First-principles data

Compound & Space group & Case & Method & Remark & Result & lab value \\
\hline
wurtzite Al0.75Sc0.25N with Zn on 8.33% of the cation sites and Zr on 8.33% of the cation sites & - & stress-free, one quasi-random Al28Sc12Zr4Zn4N48 cell & r2SCAN+rVV10 & not checked against measurements & unit-cell dimension a 3.287 Å; cell parameter c 5.018 Å & - \\
wurtzite GaN with Sc on 25% of the cation sites, with the dopants filling whole columns along c & - & stress-free, Ga36Sc12N48 cell & r2SCAN+rVV10 & - & unit-cell dimension a 3.267 Å; cell parameter c 5.191 Å & - \\
HfO$_2$ in the polar orthorhombic Pca2_1 structure with Gd replacing 12.5% and Si replacing 6.25% of the cations, charge-balanced by vacancies on 3.12% of the O sites & - & 0 GPa, Hf$_{26}$Gd$_4$Si$_2$O$_{62}$ quasirandom supercell, single configuration & DFT (LDA) & not checked against measurements; the polar phase is strongly distorted & unit-cell dimension a 5.202 Å; b-axis lattice constant 5.024 Å; cell parameter c 5.056 Å & - \\
perovskite phase of CaHfO$_3$ & - & (110) film, -2% biaxial epitaxial strain, Pnma, a$_{pc}$ ≤ b$_{pc}$ & DFT-PBEsol & not checked against measurements & length of lattice vector a 3.984 Å; b-axis length 3.984 Å; unit-cell edge length c 3.895 Å; V/f.u. 61.76 Å3; mean interoctahedral B–X–B bond angle 145.1 degrees; maximum deviation of the cell angles from 90° 2.5 degrees & - \\
AlB2-type ZrB2 & P6/mmm & - & DFT-PBEsol & - & length of lattice vector a 3.155 Å; cell parameter along the c axis 3.507 Å & a = 3.169, c = 3.532 Å (C32) \\
Hf$_{0.5}$Zr$_{0.5}$O$_2$:Zn (Pca2₁, 3.12% cation-site substitution, 1.56% of O sites vacant for charge balance) & - & 0 GPa, Zr$_{16}$Hf$_{15}$ZnO$_{63}$ quasirandom supercell, single configuration & DFT-r2SCAN & not checked against measurements & unit-cell dimension a 5.260 Å; b-axis lattice constant 5.049 Å; cell parameter c 5.091 Å & - \\
polar orthorhombic (Pca21) Hf0.5Zr0.5O2 with Ca on 9.38% of the cation sites and compensating vacancies on 4.69% of the O sites & - & stress-free, one quasi-random Zr15Hf14Ca3O61 cell & DFT-r2SCAN & not checked against measurements; a more distorted form of the stress-free polar phase is lower & unit-cell dimension a 5.260 Å; b-axis lattice constant 5.079 Å; cell parameter c 5.147 Å & - \\
polar orthorhombic (Pca21) Hf0.5Zr0.5O2 with Ba on 3.12% of the cation sites and compensating vacancies on 1.56% of the O sites & - & (111) film at 0% biaxial strain, one quasi-random Zr16Hf15BaO63 cell & DFT (LDA) & not checked against measurements & unit-cell dimension a 5.216 Å; b-axis lattice constant 5.002 Å; cell parameter c 5.036 Å & - \\
wurtzite Al0.75Sc0.25N with Zn on 8.33% of the cation sites and Hf on 8.33% of the cation sites & - & stress-free, one quasi-random Al28Sc12Hf4Zn4N48 cell & DFT-r2SCAN & not checked against measurements & unit-cell dimension a 3.286 Å; cell parameter c 5.034 Å & - \\
o-Hf$_{0.5}$Zr$_{0.5}$O$_2$ (Pca2₁, polar) & - & film orientation (111), +1% biaxial strain, Hf$_{16}$Zr$_{16}$O$_{64}$ simulation cell, one quasi-random structure & DFT-PBEsol & not checked against measurements & unit-cell dimension a 5.266 Å; b-axis lattice constant 5.055 Å; cell parameter c 5.072 Å & - \\
NaCl-type GaN with Er substituting 16.7% of the cations & - & 0 GPa, Ga$_{40}$Er$_8$N$_{48}$ quasirandom supercell, single configuration & DFT (LDA) & not checked against measurements & unit-cell dimension a 4.362 Å & - \\
Zr-doped Sr$_2$TiO$_4$ (Ruddlesden-Popper phase, 2 Ti replaced per 4 formula units) & - & lowest arrangement found, stress-free, space group P21/c, the ideal Ruddlesden-Popper cell's axes a ≤ b & DFT-PBEsol & not checked against measurements & length of lattice vector a 4.004 Å; b-axis length 4.004 Å; unit-cell edge length c 12.483 Å; V/f.u. 100.05 Å3; mean interoctahedral B–X–B bond angle 173.3 degrees & - \\
zinc blende ZnO with Sr on 16.7% of the cation sites & - & stress-free, one quasi-random Zn40Sr8O48 cell & r2SCAN+rVV10 & not checked against measurements & unit-cell dimension a 4.675 Å & - \\
Ta5B6 & Cmmm & axes a < c < b & DFT-r2SCAN & - & length of lattice vector a 3.143 Å; cell length b 22.651 Å; cell parameter along the c axis 3.286 Å & a = 3.139, b = 22.602, c = 3.289 Å (diffraction, on the paper's own axes) \\
8-formula-unit perovskite SrTiO$_3$ cell containing 1 N and 1 F in place of O atoms & - & most favorable arrangement found, cell and ions relaxed, space group P1, referred to pseudo-cubic axes a ≤ b ≤ c & r2SCAN+rVV10 & not checked against measurements; its symmetry isn't settled & length of lattice vector a 3.885 Å; b-axis length 3.887 Å; unit-cell edge length c 3.949 Å; V/f.u. 59.63 Å3; mean interoctahedral B–X–B bond angle 171.8 degrees; maximum deviation of the cell angles from 90° 0.1 degrees & - \\
perovskite SrTiO3 with 1 Ba for Sr in 4 formula units & - & (111) film at 0% biaxial strain, space group Pm, pseudocubic axes a ≤ b ≤ c & DFT (LDA) & not checked against measurements; for one orientation of the dopants; its symmetry isn't settled & length of lattice vector a 3.877 Å; b-axis length 3.881 Å; unit-cell edge length c 3.881 Å; V/f.u. 58.38 Å3; mean interoctahedral B–X–B bond angle 176.7 degrees & - \\
cubic zinc-blende Al$_{0.83}$Sc$_{0.17}$N with 4.17% of the cations substituted by La & - & 0 GPa, Al$_{38}$Sc$_8$La$_2$N$_{48}$ quasirandom supercell, single configuration & DFT (LDA) & not checked against measurements & unit-cell dimension a 4.466 Å & - \\
ZnO, layered hexagonal, buckling suppressed by constraint, Cd dopant on 50% of cation sites & - & 0 GPa, Zn$_{24}$Cd$_{24}$O$_{48}$ quasirandom supercell, single configuration & DFT-PBEsol & not checked against measurements & unit-cell dimension a 3.619 Å; cell parameter c 4.644 Å & - \\
ZrO$_2$:Ba (Pca2₁, 3.12% cation-site substitution, 1.56% of O sites vacant for charge balance) & - & film orientation (111), -3% biaxial strain, Zr$_{31}$BaO$_{63}$ simulation cell, one quasi-random structure & r2SCAN+rVV10 & not checked against measurements & unit-cell dimension a 5.223 Å; b-axis lattice constant 5.009 Å; cell parameter c 5.052 Å & - \\
wurtzite AlN with Ca on 16.7% of the cation sites and Zr on 16.7% of the cation sites & - & (0001) film at +2% biaxial strain, one quasi-random Al32Ca8Zr8N48 cell & DFT-PBEsol & not checked against measurements & unit-cell dimension a 3.376 Å; cell parameter c 5.014 Å & - \\
TaZn$_2$ & P6$_3$/mmc & - & DFT-r2SCAN & - & length of lattice vector a 5.009 Å; cell parameter along the c axis 8.034 Å & a = 5.07, c = 8.21 Å (MgZn2 type (C14)) \\
wurtzite AlN with Be on 8.33% of the cation sites and O on 8.33% of the anion sites & - & stress-free, one quasi-random Al44Be4N44O4 cell & DFT (LDA) & not checked against measurements & unit-cell dimension a 3.073 Å; cell parameter c 4.898 Å & - \\
NaCl-type ZnO with Ca substituting 50% of the cations & - & 0 GPa, Zn$_{24}$Ca$_{24}$O$_{48}$ quasirandom supercell, single configuration & r2SCAN+rVV10 & not checked against measurements & unit-cell dimension a 4.543 Å & - \\
Al-substituted wurtzite ZnO (cation-site fraction 12.5%) with compensating cation vacancies (cation-site fraction 6.25%) & - & 0 GPa, Zn$_{39}$Al$_6$O$_{48}$ quasirandom supercell, single configuration & r2SCAN+rVV10 & not checked against measurements & unit-cell dimension a 3.205 Å; cell parameter c 5.139 Å & - \\